First-principles data

Calculations on Ca1 N2 Zr1 (P4/nmm) with r²SCAN yield a computed band gap of 1.9 eV.

Calculations on La1 O1 S1 (Cmce) (+3.6% [100]/[001] shear strain) with B3PW91 yield a computed band gap of 3.0 eV. Measurements on unstrained La1 O1 S1 (Cmce) find a band gap of 2.56 eV (powder, diffuse reflectance).

With GGA-PBEsol, we obtain for Fe2 O9 Sr3 Ti1 (P4/mmm) (uniaxially strained by -1.6% along [110]) a computed band gap of 0.0 eV.

With TASK, we obtain for Nb6 Ta1 Zr1 (Amm2) a computed band gap of 0.0 eV.

With HSE06+D3(BJ), we obtain for Bi2 Se4 Zn1 (R3m) a computed band gap of 0.8 eV.

With HSE, we obtain for wurtz-stannite MgCu2SiS4 (biaxial ε∥ = -0.75%, (100) plane) a computed band gap of 3.1 eV. Experimentally, unstrained MgCu2SiS4 (orthorhombic, Pmn21) has a band gap of 3.2 eV.

With WC, we obtain for In1 K2 O4 Sc1 (P-6m2) (biaxial ε∥ = +2%, (0001) plane) a computed band gap of 2.3 eV.

With rVV10, we obtain for Al1 Co1 Ir1 Mn1 (P4/nmm) (ε = +2.4% along [001], all other strain components zero) a computed band gap of 0.0 eV.

Calculations on Mg1 Sr2 Te3 (P-3m1) (ordered P-3m1 structure with 17% unlike-atom pairs) with r²SCAN yield a computed band gap of 1.7 eV.

Calculations on In1 N2 S1 Ti4 (P-6m2) (biaxial ε∥ = +2.4%, (11-20) plane) with HSEsol yield a computed band gap of 0.0 eV.

Calculations on As1 B2 P1 (I-42d) (uniaxially strained by +1.6% along [001]) with r2SCAN+rVV10 yield a computed band gap of 1.3 eV.

Calculations on Cd3 Mg1 Se1 Te3 (Amm2) with HSE yield a computed band gap of 1.6 eV.